Simulation summary

Hf2 N1 Ni5 [Cmcm] was studied in the learned potential PET-OMATPES, at its own relaxed structure and not DFT's, where its MLIP-relaxed volume equals 12.03 Å^3/atom, its formation energy from a machine learning potential at its own optimized geometries equals -0.682 eV per atom and its ML-potential decomposition energy (negative if stable, all structures relaxed with the same potential) equals 72 meV per atom. Within the learned potential PET-OMATPES, at its own relaxed structure and not DFT's, Mn1 O4 Sn1 [Pbcn] is found to have a MLIP-relaxed volume of 10.53 Å^3/atom, a formation energy from a machine learning potential at its own optimized geometries of -1.855 eV per atom and a ML-potential decomposition energy (negative if stable, all structures relaxed with the same potential) of 77 meV per atom. Within the learned potential PET-MAD, at its own relaxed structure and not DFT's, C1 Nb2 S1 [P-1] is found to have a MLIP-relaxed volume of 15.17 Å^3/atom, a formation energy from a machine learning potential at its own optimized geometries of -0.697 eV per atom and a ML-potential decomposition energy (negative if stable, all structures relaxed with the same potential) of 262 meV per atom. In1 Mo1 O3 [P-1] was studied in the learned potential PET-MAD, at its own relaxed structure and not DFT's, where its MLIP-relaxed volume equals 14.19 Å^3/atom, its formation energy from a machine learning potential at its own optimized geometries equals -1.815 eV per atom and its ML-potential decomposition energy (negative if stable, all structures relaxed with the same potential) equals 70 meV per atom. Ge1 Ta2 [I4/mmm] was studied in the learned potential PET-MAD, at its own relaxed structure and not DFT's, where its MLIP-relaxed volume equals 16.97 Å^3/atom, its formation energy from a machine learning potential at its own optimized geometries equals -0.284 eV per atom and its ML-potential decomposition energy (negative if stable, all structures relaxed with the same potential) equals 99 meV per atom. In the lab, Ba2 O3 Zn1 (C2/c) shows a volume of 17.36 Å³/atom (diffraction). Within the learned potential PET-MAD, at its own relaxed structure and not DFT's, Ba2 O3 Zn1 [Cmcm] is found to have a MLIP-relaxed volume of 18.16 Å^3/atom, a formation energy from a machine learning potential at its own optimized geometries of -2.440 eV per atom and a ML-potential decomposition energy (negative if stable, all structures relaxed with the same potential) of 51 meV per atom. YIrB [C2/m] was studied in the learned potential PET-MAD, at its own relaxed structure and not DFT's, where its MLIP-relaxed volume equals 16.52 Å^3/atom, its formation energy from a machine learning potential at its own optimized geometries equals -0.730 eV per atom and its ML-potential decomposition energy (negative if stable, all structures relaxed with the same potential) equals 94 meV per atom. When CuSn (P63/mmc) is measured, the volume is 19.33 Å³/atom (diffraction). Within the learned potential PET-MAD, at its own relaxed structure and not DFT's, NiAs-type CuSn is found to have a MLIP-relaxed volume of 18.69 Å^3/atom, a formation energy from a machine learning potential at its own optimized geometries of 0.023 eV per atom and a ML-potential decomposition energy (negative if stable, all structures relaxed with the same potential) of 23 meV per atom.